DFT (r2SCAN) run on Pb2TiO6 (space group P42/mnm) finished: volume = 12.8 Å³ per atom
DFT (r2SCAN) run on Ru2MoSb (space group I4/mmm) finished: volume = 15.6 Å³ per atom
DFT-PBE run on Pt2KCsTe4 (space group #8) finished: magnetic moment = 0.00 μB per atom
DFT (r2SCAN) run on VTi4N5 (space group #139) finished: density = 5.52 g/cm³, energy above competing phases = 15 meV/atom, cohesive energy = 6.55 eV/atom, states at Fermi level = 0.42 per eV per atom
the RPA on formation and cohesion (on PBEsol's orbitals) run on D022 niobium trialuminide (space group #139) finished: formation energy by the RPA = -0.46 eV per atom
DFT-PBE run on ScSbO4 (space group I41md) finished: formation energy = -2.27 eV per atom
r²SCAN+U run on V6Zn2CdO12 (space group #88) finished: formation energy = -2.29 eV per atom
DFT-PBE run on Cu2BiLaS4 (space group #7) finished: calculated least direct gap = 1.18 eV
DFT (r2SCAN) run on AgLaAs2 (space group #62) finished: formation energy = -0.96 eV per atom
DFT (r2SCAN) run on Sr7CaYFe (space group R-3m) finished: density = 2.72 g/cm³, cohesive energy = 2.32 eV/atom
r²SCAN+U run on MnRb2F5 (space group #107) finished: largest atomic moment = 3.19 μB, magnetisation = 0.30 T, lead of parallel spins over the best other order = 0.0 meV per magnetic atom; vs measured: MnRb2F5 (P4/mmm): ordered moment 3.3 μB (for Mn, give or take 0.1, by neutron diffraction, on a powder)
HSE06+D3 run on Th2OsI2 (space group R-3m) finished: magnetic moment = 0.00 μB per atom